Calculated properties

[PET-MAD-S 1.6 (machine-learned potential)] Sn6SSe2Te3 [#12]: volume = 29.4 Å³ per atom
[rVV10] C4H6N2Se3 [#14]: volume = 13.3 Å³ per atom
[HSE12] W2Ru5Ni [Amm2]: volume = 13.4 Å³ per atom
[PET-OMat-S (machine-learned potential)] Li10SiP2Se12 [#105], -0.5% uniaxial strain along [100]: volume = 22.7 Å³ per atom
[GGA-PBEsol] Zr4N3 [#166]: volume = 13.5 Å³ per atom
[r2SCAN+D3(BJ)] ZrS3 [Cmcm], at 4.5 GPa: volume = 19.5 Å³ per atom
[r²SCAN] SrTiNiAs2 [I-4m2]: volume = 20.3 Å³ per atom
[r2SCAN+D3(BJ)] HfZrS2Se2 [#10]: volume = 23.9 Å³ per atom
[N12] Ti4Mo3 [#139]: volume = 15.9 Å³ per atom
[GGA-PBEsol] MgRhF6 [#143]: volume = 12.6 Å³ per atom
[PET-OMAD-S (machine-learned potential)] Ta5Rh [Cmmm], +3% uniaxial strain along [100]: volume = 17.0 Å³ per atom
[HSE] BaCaAl4O8 [#6]: volume = 11.3 Å³ per atom
[r2SCAN+D3(BJ)] CS2 [P42/mnm], at 2 GPa: volume = 22.2 Å³ per atom
[MACE-MPA-0 (machine-learned potential)] Ba3HfTiMnO9 [P3m1]: volume = 13.5 Å³ per atom
[GGA-PBEsol] Mg2RuFeO6 [#146], R3 order with 54% unlike pairs (remark: doubtful): volume = 10.2 Å³ per atom
[GGA-PBEsol] antifluorite Rb2O [#225]: volume = 25.1 Å³ per atom; vs experimental value: volume 25.52 Å³/atom (diffraction)
[rigid-ion Morse (force field)] Al2Ti2O7 [#15], +2.25% uniaxial strain along [001]: volume = 12.1 Å³ per atom
[r²SCAN] Pt3Pd2In [#70], -3% biaxial strain in the (001) plane: volume = 15.5 Å³ per atom
[HSE] MgCd3Te4 [#121], -1.5% biaxial strain in the (110) plane: volume = 34.3 Å³ per atom
[LAK] Co3Ga [#225]: volume = 12.2 Å³ per atom
[r²SCAN] CsAlSe2 [#15]: volume = 34.8 Å³ per atom
[GGA-PBEsol] Mo5V3 [Cmmm]: volume = 14.4 Å³ per atom
[r2SCAN+rVV10] P4Se3 [#166]: volume = 20.6 Å³ per atom
[r²SCAN] SiN [#58]: volume = 12.5 Å³ per atom